PBE+D2 predicts that FeRu (space group P4/mmm) (+1% [100] uniaxial strain) (remark: doubtful) has an electronic density of states near the Fermi level (within about 0.2 eV) of 1.334 states/eV per atom, a ⟨v_F⟩ of 4.476 10⁵ m/s, an E(ε) − E(0) of 1.724 meV atom⁻¹ and a uniaxial stress (+ tensile, − compressive) of 4.801 GPa. DFT-r2SCAN predicts that Ru2Pt (space group C2/m) (+4.5% shear, axes [001] and [010]) has an electronic density of states near the Fermi level (within about 0.2 eV) of 0.914 states/eV per atom, an E(ε) − E(0) of 12.10 meV atom⁻¹ and a τ of 6.103 GPa. revPBE+D3(BJ) predicts that AuAg3 (space group Pmmn) (+1.2% uniaxial strain along [010]) has an electronic density of states near the Fermi level (within about 0.2 eV) of 0.234 states/eV per atom. rSCAN predicts that TiMoGe2 (space group P-6m2) (+2.4% biaxial strain parallel to (0001)) has an electronic density of states near the Fermi level (within about 0.2 eV) of 0.634 states/eV per atom and a ⟨v_F⟩ of 3.749 10⁵ m/s. DFT-PBEsol gives gamma′-TaCo3 (+1.5% biaxial strain in (110), no Poisson relaxation) an electronic density of states near the Fermi level (within about 0.2 eV) of 1.030 states/eV per atom, a ⟨v_F⟩ of 2.456 10⁵ m/s, an E(ε) − E(0) of 10.02 meV atom⁻¹ and a half-trace of the in-plane stress tensor (compression negative) of 9.188 GPa. DFT-PBEsol predicts that MoAg (space group Cmmm) has an electronic density of states near the Fermi level (within about 0.2 eV) of 0.725 states/eV per atom. TPSS predicts that Ti2Cd (space group I4/mmm) has an electronic density of states near the Fermi level (within about 0.2 eV) of 0.694 states/eV per atom and a ⟨v_F⟩ of 2.788 10⁵ m/s. DFT-PBEsol predicts that InS (space group Pnma) has an electronic density of states near the Fermi level (within about 0.2 eV) of 0.224 states/eV per atom and a relative energy E_rel (reference: Pnnm structure) of 96.68 meV atom⁻¹. PBE+D3(BJ) gives TaMoSe4 (space group P-6m2) (+2% [11-20] uniaxial strain) an electronic density of states near the Fermi level (within about 0.2 eV) of 0.437 states/eV per atom. DFT-PBE predicts that HfMoN2 (space group P-6m2) has an electronic density of states near the Fermi level (within about 0.2 eV) of 0.636 states/eV per atom and a ⟨v_F⟩ of 2.775 10⁵ m/s. rSCAN gives LaTiO3 (space group P3m1) (on the lattice of LaLuO3) an electronic density of states near the Fermi level (within about 0.2 eV) of 0.611 states/eV per atom, a spin polarization near the Fermi level of 99.92 % and a maximum local spin moment of 0.925 μ_B. In experiments on unstrained LaTiO3 (orthorhombic perovskite, GdFeO3-type, Pnma), the ordered moment is 0.57 μB (for Ti, neutron powder diffraction). PBE+SOC gives CdSiSb2 (space group P4/mmm) (using the ZnSiSb2 cell parameters) an electronic density of states near the Fermi level (within about 0.2 eV) of 0.480 states/eV per atom.